Computed values

- wurtzite-stannite Cu2HgSiSe4: HSE06 hybrid DFT complexity factor of the electrons in HSE06 0.9, electron mass in HSE06, in the lightest direction 0.12 mₑ, electron mass in HSE06, in the heaviest direction 0.15 mₑ, least vertical distance from the electrons' band to the next, near its edge, in HSE06 0.63 eV, assured complexity factor of the electrons in HSE06 0.9, assured density-of-states mass of the electrons in HSE06 0.12 mₑ
- hexagonal TiNb3O6 [P6322]: Meep, on r2SCAN with the gap of HSE06 wire-grid extinction ratio at 365 nm 22.6 dB, wire-grid transmittance at 365 nm 69 %
- orthorhombic SnGeSe2 [Pmn21], (031) facet: r2SCAN+rVV10 surface energy 0.37 J/m2
- Cu12Ti5O16 [I23]: r2SCAN meta-GGA computed Kane energy of the transition across the least direct gap 0.02 eV
- hexagonal BaSe2 [P63/mmc]: optB86b-vdW volume 39.0 Å³/atom; vs measured: BaSe2 (C2/c): volume = 33.10 Å³/atom (diffraction)
- Mg3Sb2 [I-42d]: HSE06 hybrid DFT computed band gap 1.71 eV; vs measured: Mg3Sb2 (α, P-3m1): band gap = 0.82 eV (298 K)
- orthorhombic Cs2LiVO4 [Cmc21]: r2SCAN meta-GGA formation energy -2.45 eV/atom
- monoclinic ZrTa5C5 [C2/m]: r2SCAN meta-GGA volume 12.2 Å³/atom
- Ag3Ga3W2O12 [Ia-3d], temperature: 300: r2SCAN+U lattice thermal conductivity in its best direction at 300 K by the Boltzmann equation in r2SCAN+U 1.64 W/(m K), mean lattice thermal conductivity with one isotope of each element at 300 K by the Boltzmann equation in r2SCAN+U 1.73 W/(m K), share of the heat-carrying phonons' scattering that is by four-phonon collisions at 300 K by the Boltzmann equation in r2SCAN+U 14.6 %, free path beyond which half of the heat is carried at 300 K by the Boltzmann equation in r2SCAN+U 17.2 nm, lattice thermal conductivity along a at 300 K by the Boltzmann equation in r2SCAN+U 1.64 W/(m K), lattice thermal conductivity along b at 300 K by the Boltzmann equation in r2SCAN+U 1.64 W/(m K)
- Ge4Te3S [R-3m], temperature: 300: r2SCAN+rVV10 lattice thermal conductivity along c at 300 K by the Boltzmann equation in r2SCAN 0.86 W/(m K)
- Ti4RuOs3 [P4/mmm]: Ziman's formula (on r2SCAN's electron-phonon coupling, with PBEsol's spin-orbit correction) rise of the phonon-limited resistivity with temperature at 300 K in r2SCAN, with any correction for spin-orbit coupling 0.400 % per K
- BaCaSbI [R3m]: Meep, on r2SCAN with the gap of HSE06 wire-grid extinction ratio at 193 nm 22.2 dB, wire-grid transmittance at 193 nm 28 %